Calculated properties

| Crystal | Symmetry | Case | experiment | Method | Remark | Volume [Å³/atom] |
|---|---|---|---|---|---|---|
| WMoRuNi | Pmmm | - | - | AM05 | - | 13.5 |
| tetragonal Ti3Pd5 | P4/mmm, no. 123 | -1.6% biaxial strain in the (110) plane | - | r²SCAN | - | 15.1 |
| orthorhombic Be2C3 | Pnnm, no. 58 | - | - | PBEsol | - | 8.1 |
| tetragonal CuGa2AsS2 | I-4m2, no. 119 | - | - | LDA | - | 19.5 |
| monoclinic ordered CdSe0.6Te0.4 | C2/m, no. 12 | - | - | PBEsol | - | 24.2 |
| Ga4AsPSb2 | I-4 | +1.5% uniaxial strain along [100] | - | PET-OMAD-S (machine-learned potential) | - | 24.7 |
| 3R-NbSe2 | R3m | -0.5% uniaxial strain along [11-20] | unstrained NbSe2 (R3m): volume 21.62 Å³/atom (diffraction) | optB88-vdW | - | 22.8 |
| orthorhombic ordered Sn0.5Ge0.5S0.5Se0.5 | Pmmn, no. 59 | at 1 GPa | - | PET-MAD-S 1.6 (machine-learned potential) | doubtful: it relaxed to a cell whose proportions differ from the given one's by over 8% | 24.4 |
| rhombohedral SrCuZnGa | R3m, no. 160 | - | - | PBEsol | - | 21.3 |
| rhombohedral NaRhCl6 | R-3, no. 148 | - | - | WC | - | 22.5 |
| hexagonal Zr3In3Al2 | P-62m, no. 189 | - | - | PBEsol | - | 20.5 |
| rhombohedral Pb3Bi2S6 | R-3m, no. 166 | - | Pb3Bi2S6 (Cmcm): volume 25.89 Å³/atom (diffraction) | r²SCAN+rVV10+SOC | - | 26.0 |
| hexagonal Ta4Mo3 | P6/mmm, no. 191 | - | - | LDA | - | 16.7 |
| monoclinic W2S3O3 | C2/m, no. 12 | - | - | r²SCAN | - | 21.1 |
| orthorhombic Sc2S2Se | Immm, no. 71 | +2% uniaxial strain along [001] | - | r²SCAN | - | 23.2 |
| hexagonal MnGa2In6 | P-62m, no. 189 | - | - | PBEsol | doubtful: it relaxed to a cell whose proportions differ from the given one's by over 8% | 21.7 |